Task: estimate the r2SCAN+D3 result for Ba2InSe5Y in Cmc21, orthorhombic.
Answer: theoretical band gap 1.62 eV
When Ba2InSe5Y (Cmc21) is measured, the band gap is 2.31 eV (powder, diffuse reflectance).

Q: What does revTPSS give for L12 Rh3Zr?
A: The elastic constant C33 is 360 GPa, the elastic constant C44 is 166 GPa and the elastic constant C66 is 166 GPa.

Task: estimate the DFT-HSE06 result for inverse spinel Fe2MgO4 in Imma, orthorhombic.
Answer: static permittivity 14.4
Experimentally, Fe2MgO4 (Fd-3m) has a static permittivity of 8.5 (298 K).

Q: What does r2SCAN0 give for zinc blende BP (r2SCAN-optimized structure)?
A: The theoretical band gap is 2.72 eV.
In the lab, it shows a band gap of 2.1 eV (indirect).

Q: What does DFT-r2SCAN give for rhombohedral KIO3 in R3m?
A: The energy of formation is -0.99 eV/atom.
Experimentally, KIO3 (monoclinic) has a formation enthalpy of -121.5 kcal/mol (298 K).

Task: estimate the PBEsol, harmonic, on the crystal relaxed again in that result for spinel ZnFe2O4 in Fd-3m (remark: without LO-TO splitting).
Answer: top optical phonon 628 cm-1
Experiment gives it a highest zone-centre phonon of 647 cm⁻¹ (spinel, 300 K, Raman spectroscopy).

Task: estimate the RPBE result for GeS3Sn in P21/c, monoclinic (remark: it relaxed far from the starting structure).
Answer: lattice constant a 9.148 Å, lattice constant b 11.279 Å, lattice constant c 7.020 Å and cell angle β 103.19 degrees
When GeS3Sn (P21/c) is measured, b = 10.22, c = 6.873 Å (on the paper's own axes).

Q: What does HSEsol give for perovskite F3KNi?
A: The theoretical least direct gap is 5.99 eV.
When it is measured, the band gap is 6.2 eV (cubic perovskite, approximate value).

Q: What does DFT-PBEsol give for TiMn2 in P63/mmc?
A: The energy of formation is -0.27 eV/atom.
As measured, it has a formation enthalpy of -87 kJ/mol (give or take 0.023, at 298 K, by drop calorimetry).

Task: estimate the DFT-r2SCAN result for K2Cd(CN)4 in Fd-3m.
Answer: volume 24.2 Å³/atom
In the lab, it shows a volume of 24.06 Å³/atom (diffraction).

Q: What does optB86b-vdW give for beta-brass (CuZn) in Pm-3m?
A: The longitudinal speed of sound is 4.47 km/s, the transverse speed of sound is 1.97 km/s and the Debye temperature is 248 K.
In experiments on it, the Debye temperature is 291 K (calorimetric, specific heat below 4.2 K).

Q: What does DFT-HSE06 give for scheelite-type BaMoO4 in I41/a?
A: The elastic constant C33 is 82.9 GPa, the elastic constant C44 is 27.5 GPa and the elastic constant C66 is 30.8 GPa.